DFT results

compound & space group & experiment & functional & remark & result \\
\hline
orthorhombic CdAlSbS & Pmn2$_{1}$ & - & HSE & - & computed least direct gap 1.42 eV \\
monoclinic SbAsSe$_{3}$ & P2$_{1}$/c & - & HSE & - & computed least direct gap 1.82 eV; computed band gap with spin-orbit coupling 1.73 eV \\
monoclinic Ca$_{7}$W$_{4}$O$_{19}$ & C2/m & - & r2SCANh & - & computed least direct gap 3.99 eV; computed band gap with spin-orbit coupling 3.92 eV; density 6.07 g/cm³; energy above competing phases 71 meV/atom \\
gamma-Zn$_{3}$(PO$_{4}$)$_{2}$ & - & - & r²SCAN & - & computed least direct gap 4.39 eV \\
monoclinic SrGeSe$_{2}$ & P2$_{1}$/c & - & r²SCAN & - & computed least direct gap 1.67 eV \\
Cu2MgSiSeS3 & Pmn21 & - & HSE & - & computed least direct gap 2.81 eV; computed band gap with spin-orbit coupling 2.77 eV \\
AgInTeSe & I212121 & - & HSE & - & computed least direct gap 0.95 eV \\
wurtsalt ZnZrN$_{2}$ & - & - & HSE & - & computed least direct gap 3.94 eV \\
PbS & Pnma & PbS (rocksalt, Fm-3m): smallest direct gap 0.41 eV (300 K, direct) & HSE & - & computed least direct gap 1.75 eV \\
monoclinic Cd$_{2}$Mn$_{3}$O$_{8}$ & C2/m & - & r2SCAN+U & - & computed least direct gap 1.84 eV; computed band gap with spin-orbit coupling 1.79 eV \\
monoclinic CdSb$_{4}$O$_{9}$ & P2/c & - & HSE & - & computed least direct gap 3.53 eV \\
tetragonal LiBO$_{2}$ & - & LiBO2 (P21/c): optical gap 7.56 eV (vacuum-UV transmission cutoff); LiBO2 (phase not stated): density 2.18 g/cm³ (298 K, monoclinic) & r2SCANh & - & computed least direct gap 9.17 eV; density 2.92 g/cm³; energy above competing phases -29 meV/atom \\
rhombohedral Sn$_{3}$WO$_{6}$ & R3 & - & r²SCAN & - & computed least direct gap 2.04 eV \\
orthorhombic BaCaSi & Pnma & - & HSE & - & computed least direct gap 0.66 eV; density 3.43 g/cm³; energy above competing phases -42 meV/atom \\
rhombohedral Ho$_{6}$IrO$_{12}$ & R$\bar{3}$ & - & r²SCAN & 4f levels left out & computed least direct gap 1.26 eV \\
trigonal InGeTe$_{3}$ & P$\bar{3}$1m & - & HSE & - & computed least direct gap 1.04 eV \\